Simulation summary

Q: What does r2SCAN meta-GGA give for Al2Mg2SrN4 in Cm?
A: The average volume per atom is 12 Å³ per atom.

Task: estimate the DFT (PBEsol) result for beta-cristobalite SiO2 in I-42d.
Answer: average volume per atom 15 Å³ per atom
As measured, SiO2 (P3221) has a volume of 12.56 Å³/atom (298 K, diffraction).

Q: What does HSE06 hybrid DFT give for BaSr5Sn2Te8 in Amm2?
A: The average volume per atom is 37 Å³ per atom.

Q: What does DFT (PBEsol) give for GaRhCaSr in R3m?
A: The average volume per atom is 30 Å³ per atom.

Q: What does DFT (PBEsol) give for InGaAl8As8Sb2 in Pm?
A: The average volume per atom is 25 Å³ per atom.

Task: estimate the PET-OMAD-S (machine-learned potential) result for Ta2Ag2Se5S in Cm.
Answer: average volume per atom 20 Å³ per atom

Task: estimate the GAM result for ZnNi3O7 in R-3.
Answer: average volume per atom 11 Å³ per atom

Task: estimate the SevenNet-0 (machine-learned potential) result for Ni2KTeSe in Cmcm.
Answer: average volume per atom 23 Å³ per atom

Task: estimate the DFT (PBEsol) result for Sr3Bi2 in P-3m1.
Answer: average volume per atom 39 Å³ per atom

Task: estimate the EAM (force field) result for AlAgCu3Ti in Amm2.
Answer: average volume per atom 15 Å³ per atom

Q: What does r2SCAN meta-GGA give for TiZr5Si4 in P4/m?
A: The average volume per atom is 18 Å³ per atom.

Task: estimate the DFT (PBEsol) result for Al5Cu2 in I4/mmm.
Answer: average volume per atom 15 Å³ per atom

Q: What does optB88-vdW give for Pd3Ag5Pt2Nb2 in Cm?
A: The average volume per atom is 17 Å³ per atom.

Task: estimate the DFT (PBEsol) result for SnNi2Hf2 in P42/mnm.
Answer: average volume per atom 16 Å³ per atom

Task: estimate the MACE-MPA-0 (machine-learned potential) result for Al4CuNi5 in P4/mmm.
Answer: average volume per atom 12 Å³ per atom

Q: What does MACE-MPA-0 (machine-learned potential) give for Co3Sc4Ge in P4/mmm?
A: The average volume per atom is 16 Å³ per atom.

Task: estimate the PET-OMat-S (machine-learned potential) result for alpha-WO3 in P4/nmm (remark: doubtful: this method may have relaxed the cell to another structure than the given one).
Answer: average volume per atom 14 Å³ per atom
As measured, WO3 (P4/nmm) has a volume of 13.83 Å³/atom (diffraction).

Q: What does DFT (PBEsol) give for Sn3CdPbTe5 in Cm?
A: The average volume per atom is 31 Å³ per atom.

Task: estimate the r2SCAN meta-GGA result for BiScSe in P4/nmm.
Answer: average volume per atom 26 Å³ per atom

Q: What does PET-MAD-S 1.6 (machine-learned potential) give for CaRa2SeO6 in Fm-3m?
A: The average volume per atom is 14 Å³ per atom.

Q: What does r2SCAN meta-GGA give for Zn4AuCdCa2 in Pm?
A: The average volume per atom is 20 Å³ per atom.

Q: What does PET-OMat-S (machine-learned potential) give for FeCeGe3 in Fmm2?
A: The average volume per atom is 18 Å³ per atom.

Q: What does MACE-MPA-0 (machine-learned potential) give for NiCo in C2/m?
A: The average volume per atom is 11 Å³ per atom.

Task: estimate the DFT (PBEsol) result for YZr3Cu2 in P4mm.
Answer: average volume per atom 20 Å³ per atom